Calculated properties

Task: estimate the HSE result for Na2MgSiTe4 (I-42m) (on the lattice of Na2MgSiSe4).
Answer: calculated smallest direct gap 1.132 eV

Q: What does GLLB-SC give for TiSiC2 (P3m1) (at 9 GPa)?
A: The calculated smallest direct gap is 2.024 eV.

Task: estimate the HISS result for Cl3 I1 (P-1, no. 2).
Answer: calculated smallest direct gap 3.519 eV

In the lab, MoO3 (orthorhombic alpha-MoO3, Pnma) shows a smallest direct gap of 3.2 eV (nanostructure, diffuse reflectance spectroscopy).
Q: What does HSE give for MoO3-II (P21/m, no. 11) (uniaxial strain ε = -1.5% along [001])?
A: The calculated smallest direct gap is 4.289 eV.

Q: What does r²SCAN+D4 give for Mg1 Te2 Zn1 (P-4m2, no. 115) (-1.5% biaxial strain parallel to (001))?
A: The calculated smallest direct gap is 2.308 eV.

Q: What does HSE give for Al3 As2 P1 (P3m1, no. 156)?
A: The calculated smallest direct gap is 3.047 eV.

Q: What does r²SCAN0 give for KAgO2 (Pmmm)?
A: The calculated smallest direct gap is 3.794 eV.

In the lab, unstrained CuSbS2 (Pnma) shows a smallest direct gap of 1.6 eV (300 K, optical absorption).
Task: estimate the TPSSh result for chalcostibite CuSbS2 (uniaxial strain ε = +3.6% along [100]).
Answer: calculated smallest direct gap 1.471 eV

Q: What does TASK give for Al3 As6 Ga2 In1 (P3m1, no. 156) (+4.5% biaxial strain parallel to (0001))?
A: The calculated smallest direct gap is 0.919 eV.

Q: What does revPBE0 give for Cu2 Ge1 Mg1 Se4 (I-42m, no. 121)?
A: The calculated smallest direct gap is 1.920 eV.

Task: estimate the HISS result for stannite Ag2CdSnSe4.
Answer: calculated smallest direct gap 1.196 eV

Q: What does GW (G₀W₀@HSE06) give for Ag1 Cu1 Rb2 Te2 (P-6m2, no. 187) (lattice parameters set to K2AgCuTe2 values)?
A: The calculated smallest direct gap is 1.853 eV.

Q: What does r²SCAN+D3(BJ) give for C2 Ge1 Si1 (R3m, no. 160)?
A: The calculated smallest direct gap is 2.342 eV.

Q: What does HISS+SOC give for Au2 Li2 O4 Pb1 Sn1 (C2, no. 5)?
A: The calculated smallest direct gap is 2.220 eV and the harmonic mean of the directional hole effective masses is 0.506 m_0.

Task: estimate the GW (G₀W₀@HSE06) result for MgYGaO4 (Imma) (on the lattice of MgScGaO4).
Answer: calculated smallest direct gap 5.885 eV

Q: What does MS1 give for Ag1 Cd2 Ga1 Te4 (I-42m, no. 121) (-0.5% biaxial strain parallel to (001))?
A: The calculated smallest direct gap is 0.658 eV.

Task: estimate the HSE result for B1 In1 N2 (P-4m2, no. 115) (+3% [001] uniaxial strain, lateral dimensions fixed).
Answer: calculated smallest direct gap 1.691 eV

Measurements on unstrained Cl2 Cs2 I2 Sn1 (I4/mmm) find an optical gap of 2.62 eV (powder, diffuse reflectance).
Task: estimate the HISS+SOC result for Cl2 Cs2 I2 Sn1 (I4/mmm, no. 139) (+1.6% biaxial strain parallel to (100)).
Answer: calculated smallest direct gap 2.149 eV, energy difference ΔE with respect to the unstrained lattice 2.033 meV per atom and mean in-plane stress (negative in compression) 0.450 GPa

Measurements on LiNbO3 (R3c) find a smallest direct gap of 3.8 eV (single crystal, optical absorption).
Task: estimate the LC-ωPBE result for trigonal LiNbO3.
Answer: calculated smallest direct gap 10.58 eV

Experimentally, P2 Si1 Zn1 (chalcopyrite, I-42d) has a smallest direct gap of 2.96 eV (298 K, at Gamma).
Task: estimate the r²SCAN result for P2 Si1 Zn1 (Pna21, no. 33).
Answer: calculated smallest direct gap 1.751 eV

Q: What does SCAN give for Al1 B2 P3 (P3m1, no. 156)?
A: The calculated smallest direct gap is 1.851 eV.

Task: estimate the HSE result for As1 Ca1 H1 Mg1 (P4/nmm, no. 129).
Answer: calculated smallest direct gap 1.960 eV

Task: estimate the LDA result for As1 Cd1 I1 Sr1 (R-3m, no. 166) (lattice parameters set to SrZnAsI values).
Answer: calculated smallest direct gap 1.025 eV

Task: estimate the HSE result for Bi1 Cl6 K2 Li1 (R3, no. 146).
Answer: calculated smallest direct gap 4.909 eV